DFT results

Formula	Symmetry	Case	Theory	Remark	Result	measured
InNa₃Cl₆	R3	at a pressure of 2 GPa	DFT-LDA	-	theoretical direct band gap 3.565 eV	-
LiAgBa₂Te₂F₂	P-4m2	[001]–[100] shear strain: +4.5%	GW (G0W0 from HSE06)	-	theoretical direct band gap 3.501 eV; median photon energy hν for optical transitions 6.427 eV	-
Lu₂O₃	R-3c	-	HSE	-	theoretical direct band gap 5.905 eV; hole conductivity effective mass (directional harmonic mean) 1.264 m₀	Lu2O3 (cubic, Ia-3): band gap = 5.8 eV
Cd2SnGeP2Sb2	C2	on the lattice of Cd2SnGeP2As2	r²SCAN	-	theoretical direct band gap 0.515 eV	-
SnO₂	I-42d	-	DFT-LDA	doubtful: it relaxed to a cell whose proportions differ from the given one's by over 8%	theoretical direct band gap 2.295 eV	SnO2 (rutile, P42/mnm): band gap = 3.54 eV (298 K, direct)
AuCu₃S₂	R32	under uniaxial strain of +4.5% in the [0001] direction	DFT-LDA	-	theoretical direct band gap 1.252 eV	-
KBe4As3	P4/mmm	-	r2SCANh	-	theoretical direct band gap 1.692 eV	-
Ca₂Cu₄SiGeS₈	Amm2	-	HSE	-	theoretical direct band gap 2.655 eV	-
Sn₃MgO₄	P4mm	-	GW (G0W0 from r2SCAN)	-	theoretical direct band gap 1.865 eV	-
PtSCl₂	P-1	(100) in-plane biaxial strain of +2.4%, no out-of-plane cell relaxation	HSE	-	theoretical direct band gap 2.987 eV	-
perovskite MgGeO3	Pnma	-	GW (G0W0 from r2SCAN)	-	theoretical direct band gap 5.747 eV; median photon energy hν for optical transitions 13.49 eV	MgGeO3 (Pbca): optical gap = 5.68 eV (polycrystal, 295 K, diffuse reflectance)
Al₂ZnSiN₄	I-42m	using the ZnAl₂GeN₄ cell parameters	DD-r2SCANH	-	theoretical direct band gap 5.476 eV	-
ZnSiO₃	Amm2	using the ZnGeO₃ cell parameters	r²SCAN	-	theoretical direct band gap 3.251 eV	-
ZnCd₇SeTe₇	R3m	-	vdW-DF2	-	theoretical direct band gap 0.186 eV	-
9R-BaSiO₃	-	(0001) in-plane biaxial strain of +1.5%, no out-of-plane cell relaxation	HSE03	-	theoretical direct band gap 4.960 eV	-
AgKRbP	P2₁/m	-	LAK	-	theoretical direct band gap 1.663 eV	-
ordered GaTe₀.₃₇₅Se₀.₆₂₅	P3m1	-	GLLB-SC	-	theoretical direct band gap 1.034 eV	-
Kr	P6₃/mmc	-	HSE06+D3	-	theoretical direct band gap 8.648 eV; hole conductivity effective mass (directional harmonic mean) 3.017 m₀	Kr (solid, Fm-3m): band gap = 11.61 eV
BaPd2S4	P21/m	-	GW (G0W0 from PBE)	-	theoretical direct band gap 1.736 eV	-
Mg3BN3	P4/mmm	-0.75% biaxial strain in the (100) plane	DFT-LDA	-	theoretical direct band gap 0.371 eV	-
ScSeCl7	P1	-	r2SCAN+D3(BJ)	-	theoretical direct band gap 3.303 eV	-
AgRbF₆	R-3m	-	r²SCAN	doubtful: two programs disagree under PBEsol	theoretical direct band gap 1.863 eV	-
orthorhombic ZnGeN₂	-	under uniaxial strain of +2% in the [001] direction	HSE	-	theoretical direct band gap 3.077 eV	unstrained ZnGeN2 (Pna21): band gap = 3.2 eV (powder, diffuse reflectance at room temperature)
C₁₂O₁₂Ru₄S₄	I-43m	at a pressure of 3 GPa	rVV10	-	theoretical direct band gap 2.463 eV	-
orthorhombic perovskite ZrSrO₃	Pnma	under uniaxial strain of +1.2% in the [100] direction	CAM-B3LYP	-	theoretical direct band gap 8.594 eV; E_strain 1.394 meV atom⁻¹; uniaxial stress (+ tensile, − compressive) 2.684 GPa	-
C₄O₂Se₄	P2₁/c	(010) biaxial strain, ε = +1.5%	rVV10	-	theoretical direct band gap 2.324 eV	-
VInO₄	I4₁/a	-	DD-RSH-CAM	-	theoretical direct band gap 4.215 eV	-
YMgNaI₆	P312	-	DD-r2SCANH	-	theoretical direct band gap 4.917 eV	-
C₁₈H₁₀Cl₂O₂S₂	P-1	-	HSE06+D3(BJ)	-	theoretical direct band gap 2.014 eV	optical gap = 2.08 eV (295 K, optical spectroscopy)
CaAt₂	P-3m1	(0001) biaxial strain, ε = +1%	CAM-B3LYP	-	theoretical direct band gap 6.477 eV	-
Ag₂SiTe₃	Cc	-	HSE	-	theoretical direct band gap 1.051 eV	-
KF	Fm-3m	-	GW (G0W0 from PBE)	-	theoretical direct band gap 9.849 eV	band gap = 11.0 eV (NaCl structure, approximate value)